DFT results

Formula	Symmetry	System	measured	Method	Remark	Result
AlB5N6	P-62m	-	-	PBE+D3(BJ)	-	heat of formation -1.04 eV/atom
Sc5AlN6	C2/m	+2% equibiaxial strain in (001)	-	DFT (PBE)	-	computed Eg (direct) 0.403 eV
MgCdZn2O4	P3m1	-1% [11-20] uniaxial strain	-	DFT (PBE)	-	mean transverse strain ε_trans 0.335 %
SiPbN2F2	Cmmm	-	-	PBE+D3(BJ)	-	volumetric mass density 6.847 g cm⁻³; ⟨dNN⟩ 1.907 angstrom; c 3.008 angstrom
TaVN2	P4/mmm	-	-	PW91	-	DOS near EF (about ±0.2 eV) 0.736 states/eV per atom; Fermi-surface average of vF 4.816 10⁵ m/s
lithium chloride	I4/mmm	-	LiCl (Fm-3m): volume = 17.00 Å³/atom (diffraction)	rev-vdW-DF2	-	volume per atom 20.1 Å³ per atom
CdMoCl6	R-3m	-	-	rev-vdW-DF2	-	DOS near EF (about ±0.2 eV) 0.684 states/eV per atom; spin polarization P close to the Fermi level 100 %; largest local magnetic moment (spin contribution) 1.636 μB
GeSiO4	C2	at a pressure of 12 GPa	-	MACE-MPA-0 (machine-learned potential)	-	volume per atom 12.3 Å³ per atom
2H-tungsten(IV) sulfide	-	-	highest zone-centre phonon = 438.3 cm⁻¹ (powder, 300 K, infrared reflectance)	GFN1-xTB (tight binding)	doubtful: it relaxed to a cell whose proportions differ from the given one's by over 8%; without LO-TO splitting	highest Γ-point phonon frequency 450 1/cm
MgZnO2	Pmn2_1	-2% [010] uniaxial strain	-	rigid-ion Morse (force field)	-	volume per atom 11.8 Å³ per atom
Sc3In2AlN6	C2/m	+3% equibiaxial strain in (001)	-	DFT-LDA	-	harmonic mean of the directional hole effective masses 0.594 m0
strontium magnesium niobate	P-3m1	-0.5% [11-20] uniaxial strain	-	WC	-	computed Eg (direct) 2.879 eV
HfTi3Si4	Pm	-	-	RPBE	doubtful: it includes the strain energy of another functional's geometry	heat of formation -0.73 eV/atom
Nb4S6SeTe	P3m1	-	-	GFN1-xTB (tight binding)	without LO-TO splitting	highest Γ-point phonon frequency 367 1/cm
WTiSi4	C2/m	-	-	BLYP	-	heat of formation -0.04 eV/atom
CuZn5O6	P3m1	[11-20], [0001] shear strain component = +1.5%	-	SevenNet-0 (machine-learned potential)	-	energy relative to the unstrained structure 0.256 meV atom⁻¹; σ_shear 0.446 GPa
Cu2InScO4	P-3m1	-	-	DFT (PBEsol)	doubtful	direction-averaged optical dielectric constant 5.856; isotropically averaged refractive index n(λ → ∞) 2.420
cubic strontium zirconium trioxide	Pm-3m	at a pressure of 1.5 GPa	-	rigid-ion Morse (force field)	-	frequency of the lowest Γ-point optical mode (negative values denote imaginary frequencies) 96.04 1/cm
cubic cadmium monosulfide	F-43m	-	volume = 24.81 Å³/atom (diffraction)	DFT (PBEsol)	-	volume per atom 24.8 Å³ per atom
Zr2TiN3	Immm	-	-	TPSS	doubtful: it includes the strain energy of another functional's geometry	heat of formation -1.79 eV/atom
Ba2ZnMoO6	Fm-3m	-	-	r2SCAN meta-GGA	-	heat of formation -2.59 eV/atom
NbTiO4	Cmmm	-	-	DFT (PBEsol)	doubtful: it includes the strain energy of another functional's geometry	heat of formation -2.86 eV/atom
Ga4Se3S	R3m	-	-	BLYP+D3(BJ)	-	c13 19.24 GPa; c33 66.80 GPa; c44 18.44 GPa
TiMoN2	Pmm2	-	-	MACE-MPA-0 (machine-learned potential)	without LO-TO splitting	highest Γ-point phonon frequency 550 1/cm